1. Tl2SrO4 [Pnma, no. 62]: DFT-r2SCAN band gap pressure coefficient 34.1 meV/GPa, computed volumetric deformation potential of the energy gap -3.97 eV, computed direct-gap volume deformation potential a_V -3.97 eV, K 116 GPa
2. Cu7PSe6 [P213]: DFT-r2SCAN band gap pressure coefficient -7.0 meV/GPa, computed volumetric deformation potential of the energy gap 0.42 eV, computed direct-gap volume deformation potential a_V 0.42 eV, K 59.7 GPa
3. rubidium niobate [P4mm, no. 99]: DFT-r2SCAN band gap pressure coefficient 16.4 meV/GPa, computed volumetric deformation potential of the energy gap -0.58 eV, computed direct-gap volume deformation potential a_V -0.01 eV, K 35.2 GPa
4. Ge5Si11 [P1]: DFT-r2SCAN band gap pressure coefficient -16.8 meV/GPa, computed volumetric deformation potential of the energy gap 1.50 eV, computed direct-gap volume deformation potential a_V 1.26 eV, K 89.2 GPa
5. sodium orthoantimonate [P2/c, no. 13]: DFT-r2SCAN band gap pressure coefficient 61.1 meV/GPa, computed volumetric deformation potential of the energy gap -4.72 eV, computed direct-gap volume deformation potential a_V -4.72 eV, K 77.2 GPa
6. BaCu(CO3)F2 [Pbcm, no. 57]: DFT-r2SCAN band gap pressure coefficient -9.8 meV/GPa, computed volumetric deformation potential of the energy gap 0.67 eV, computed direct-gap volume deformation potential a_V 0.63 eV, d ln μ/d ln V of the magnetic moment μ 0.02, K 68.8 GPa
7. Mg2TiSnO6 [R3]: DFT-r2SCAN band gap pressure coefficient 20.2 meV/GPa, computed volumetric deformation potential of the energy gap -3.69 eV, computed direct-gap volume deformation potential a_V -3.41 eV, K 183 GPa
8. barium zincate [Cmcm, no. 63]: DFT-r2SCAN band gap pressure coefficient 39.0 meV/GPa, computed volumetric deformation potential of the energy gap -3.91 eV, computed direct-gap volume deformation potential a_V -4.01 eV, K 100 GPa
9. Ba4Hf3S10 [I4/mmm, no. 139]: r2SCAN+rVV10 band gap pressure coefficient -29.4 meV/GPa, computed volumetric deformation potential of the energy gap 2.13 eV, computed direct-gap volume deformation potential a_V 2.85 eV, K 72.4 GPa
10. NbVO5 [P4/nmm, no. 129]: DFT-r2SCAN band gap pressure coefficient 2.4 meV/GPa, computed volumetric deformation potential of the energy gap -0.21 eV, computed direct-gap volume deformation potential a_V -0.21 eV, K 85.9 GPa
11. Ca2AsPO7 [Cm, no. 8]: DFT-r2SCAN band gap pressure coefficient 59.0 meV/GPa, computed volumetric deformation potential of the energy gap -4.94 eV, computed direct-gap volume deformation potential a_V -4.95 eV, K 83.7 GPa
12. Li3CrO4 [P212121]: r2SCAN+U band gap pressure coefficient -1.4 meV/GPa, computed volumetric deformation potential of the energy gap 0.09 eV, computed direct-gap volume deformation potential a_V 0.27 eV, d ln μ/d ln V of the magnetic moment μ 0.11, K 65.4 GPa
13. CoF3 [I4/mcm]: r2SCAN+U band gap pressure coefficient 7.1 meV/GPa, computed volumetric deformation potential of the energy gap -0.78 eV, computed direct-gap volume deformation potential a_V -0.76 eV, d ln μ/d ln V of the magnetic moment μ 0.14, K 109 GPa
14. lithium vanadium oxyphosphate [Pnma, no. 62]: r2SCAN+U band gap pressure coefficient -26.6 meV/GPa, computed volumetric deformation potential of the energy gap 2.77 eV, computed direct-gap volume deformation potential a_V 2.78 eV, d ln μ/d ln V of the magnetic moment μ 0.22, K 104 GPa
15. SnSb2F8 [C2/m, no. 12]: r2SCAN+rVV10 band gap pressure coefficient -9.0 meV/GPa, computed volumetric deformation potential of the energy gap 0.16 eV, computed direct-gap volume deformation potential a_V 0.16 eV, K 18.3 GPa
16. Zr3Pd3Sb4 [I-43d, no. 220]: DFT-r2SCAN band gap pressure coefficient -1.4 meV/GPa, computed volumetric deformation potential of the energy gap 0.17 eV, computed direct-gap volume deformation potential a_V -1.00 eV, K 123 GPa
17. β-lithium nitride [P6_3/mmc, no. 194]: DFT-r2SCAN band gap pressure coefficient 0.9 meV/GPa, computed volumetric deformation potential of the energy gap -0.07 eV, computed direct-gap volume deformation potential a_V -0.42 eV, K 71.4 GPa
18. C15H15NO2 [P-1]: r2SCAN+rVV10 band gap pressure coefficient -7.2 meV/GPa, computed volumetric deformation potential of the energy gap 0.09 eV, computed direct-gap volume deformation potential a_V 0.08 eV, K 12.5 GPa
19. FrAcF4 [P4/mmm]: DFT-r2SCAN band gap pressure coefficient 53.8 meV/GPa, computed volumetric deformation potential of the energy gap -2.70 eV, computed direct-gap volume deformation potential a_V -3.80 eV, K 50.1 GPa
20. Y2MoO4(SeO3)2 [P-1, no. 2]: DFT-r2SCAN band gap pressure coefficient -18.5 meV/GPa, computed volumetric deformation potential of the energy gap 1.49 eV, computed direct-gap volume deformation potential a_V 1.26 eV, K 80.6 GPa
21. AgCuScF6 [C2/c, no. 15]: DFT-r2SCAN band gap pressure coefficient -74.3 meV/GPa, computed volumetric deformation potential of the energy gap 2.73 eV, computed direct-gap volume deformation potential a_V 2.54 eV, d ln μ/d ln V of the magnetic moment μ 0.21, K 36.8 GPa
22. CrSi2 [Fddd]: DFT-r2SCAN band gap pressure coefficient 7.4 meV/GPa, computed volumetric deformation potential of the energy gap -1.59 eV, computed direct-gap volume deformation potential a_V -1.90 eV, K 215 GPa; vs measured: CrSi2 (P6222): bulk modulus 172 GPa (single crystal)
23. Bi7O4(PO4)4 [P-1, no. 2]: DFT-r2SCAN band gap pressure coefficient -13.8 meV/GPa, computed volumetric deformation potential of the energy gap 0.98 eV, computed direct-gap volume deformation potential a_V -0.39 eV, K 71.1 GPa
24. ferroaxinite (Ca2FeAl2HSi4BO16): r2SCAN+U band gap pressure coefficient 0.5 meV/GPa, computed volumetric deformation potential of the energy gap -0.06 eV, computed direct-gap volume deformation potential a_V -0.10 eV, d ln μ/d ln V of the magnetic moment μ -0.01, K 123 GPa